First-principles data

W3MoO12 in Pmm2 (-1.6% biaxial strain in the (001) plane) was studied in WC, where its average volume per atom equals 13.7 A^3/atom.
Within PET-OMat-S (machine-learned potential), L12 ScIn3 (uniaxial [111] strain of -1.2%) is found to have an average volume per atom of 23.4 A^3/atom. As measured, unstrained ScIn3 (Pm-3m) has a volume of 22.18 Å³/atom (diffraction).
W2MoO9 in Cmmm, no. 65 was studied in PBEsol, where its enthalpy of formation equals -2.08 eV/atom.
ordered W0.5Mo0.5O3 in Amm2, no. 38 (uniaxial [010] strain of -1.5%) was studied in PET-OMat-S (machine-learned potential), where its average volume per atom equals 14.3 A^3/atom.
Within r2SCAN, Nb4CN2 in I4/mmm, no. 139 (biaxial ε∥ = +1.5%, (001) plane) is found to have a perpendicular strain ε⊥ along the (001) normal of -0.745 %.
Within PBE, Ta2O5 in Cmmm, no. 65 (remark: doubtful: it includes the strain energy of another functional's geometry) is found to have an energy relative to the Pmm2 phase of -43.40 meV/atom.
orthorhombic BaBr2 in Pnma, no. 62 (P = 8 GPa) was studied in PBEsol, where its cell parameter a equals 7.167 Å, its unit-cell edge length b equals 4.810 Å, its length of lattice vector c equals 9.428 Å, its mass density equals 6.073 g/cm³, its mean nearest-neighbor separation equals 3.093 Å and its shortest Ba nearest-neighbour distance equals 3.048 Å. Experiment gives BaBr2 (C23, Pnma) at ambient pressure a density of 4.781 g/cm³. Experiment gives BaBr2 (Pnma) a = 8.276, b = 4.956, c = 9.919 Å (diffraction, on the paper's own axes).
Within PBE, Cd6Te5Se in P31m, no. 157 (biaxial ε∥ = +2.4%, (0001) plane) is found to have an electron effective mass m* of 0.05 m_e.
rhombohedral LaAlO3 was studied in PBE (remark: doubtful: it includes the strain energy of another functional's geometry), where its energy relative to the Imma phase equals -0.07 meV/atom.
tetragonal SrHfO3 in I4/mcm, no. 140 (uniaxial [100] strain of +0.75%) was studied in PBE, where its average volume per atom equals 14.0 A^3/atom.
Within PW91, a sheet of GeSe is found to have an ionisation energy of 4.59 eV.
Within r2SCAN, NbSnS2 in P63/mmc, no. 194 (remark: doubtful) is found to have an electronic DOS in a window of about ±0.2 eV centered on the Fermi energy of 0.340 states/eV per atom.
ordered Ge1.5Si1.5N4 in P-6, no. 174 (uniaxial [0001] strain of +1%) was studied in PBE+D3(BJ), where its electron effective mass m* equals 0.40 m_e.
Within HSE06@PBE, ordered MoSe0.5Te1.5 in P3m1, no. 156 (biaxial ε∥ = -1.5%, (0001) plane) is found to have a theoretical Eg of 0.92 eV.
ordered Mg0.75Hg0.25F2 in C2/m, no. 12 was studied in PBEsol, where its ⟨d⟩ from the Hg site to its 6 NNs equals 2.283 Å.
ordered Hf2ZrSi0.5Ge0.5O8 in P-4m2, no. 115 was studied in PET-OMat-S (machine-learned potential), where its lowest zone-center optical phonon frequency (negative if imaginary) equals -87.12 1/cm.
Within PBE, CsCl-type TiFe (biaxial ε∥ = +2.4%, (001) plane) is found to have a ⟨vF⟩ of 4.129 10⁵ m/s, a total energy per atom referenced to zero strain of 19.68 meV/atom and an average in-plane stress (tensile positive) of 9.695 GPa.
Within r2SCAN, VTa in P-3m1, no. 164 is found to have an enthalpy of formation of 0.38 eV/atom.
Within HSEsol, a nanosheet of Bi2Se3 is found to have a conduction band minimum below the vacuum level of 5.15 eV.
Within PBEsol, ordered Sr0.5Ca0.5RuO3 in I-42m, no. 121 is found to have a net spin moment of 0.33 μB per atom.
SnBeS2 in P-6m2, no. 187 was studied in PBE, where its electron effective mass m* equals 1.11 m_e.
Li2AgAl in Fm-3m, no. 225 was studied in PBE, where its bulk modulus B equals 44 GPa.
NbSF2 in P4/mmm (-3% biaxial strain in the (001) plane) was studied in PBE, where its electronic DOS in a window of about ±0.2 eV centered on the Fermi energy equals 0.407 states/eV per atom and its ⟨vF⟩ equals 5.500 10⁵ m/s.
Within PBEsol, beta1-NiZn in P4/mmm is found to have an electronic DOS in a window of about ±0.2 eV centered on the Fermi energy of 0.297 states/eV per atom.
PbSi5N8 in F-43m, no. 216 was studied in PBEsol (remark: without LO-TO splitting), where its highest optical phonon frequency at Γ equals 1009 1/cm.
Within r2SCAN+rVV10, ZrTiBr3Cl3 in P31m is found to have a net spin moment of 0.04 μB per atom.
Within rev-vdW-DF2, ordered Ge0.5Sn0.5BrI in R3m, no. 160 (uniaxial [1-100] strain of +1.2%) is found to have a total energy per atom referenced to zero strain of 0.394 meV/atom and a uniaxial tensile stress (negative in compression) of 0.328 GPa.
Within PET-OMat-S (machine-learned potential), MnFe3 in Cmmm, no. 65 is found to have an average volume per atom of 11.3 A^3/atom.
Within PBE, Cu3TeS3Cl in R3m, no. 160 (biaxial ε∥ = -0.8%, (10-10) plane) (remark: doubtful) is found to have an average high-frequency dielectric constant of 10.21 and a long-wavelength index of refraction (isotropic average) of 3.195.
ErAl2Ge2 in P-3m1, no. 164 was studied in PBEsol, where its electronic DOS in a window of about ±0.2 eV centered on the Fermi energy equals 2.318 states/eV per atom, its spin polarization P close to the Fermi level equals -92.54 % and its max. atomic spin moment ms equals 2.389 Bohr magnetons.
Within PBEsol, ScLuAl2O6 in I-42m is found to have a theoretical minimum direct energy gap of 2.996 eV.
Within PBE, Ag2CdSn in P3m1 (-1.5% biaxial strain in the (10-10) plane) is found to have a length of lattice vector c of 9.628 Å, a mass density of 8.658 g/cm³, a mean nearest-neighbor separation of 2.932 Å, a shortest Sn nearest-neighbour distance of 3.053 Å, a longest Sn–X distance (X = first-shell neighbor) of 3.296 Å and a perpendicular strain ε⊥ along the (10-10) normal of 2.420 %.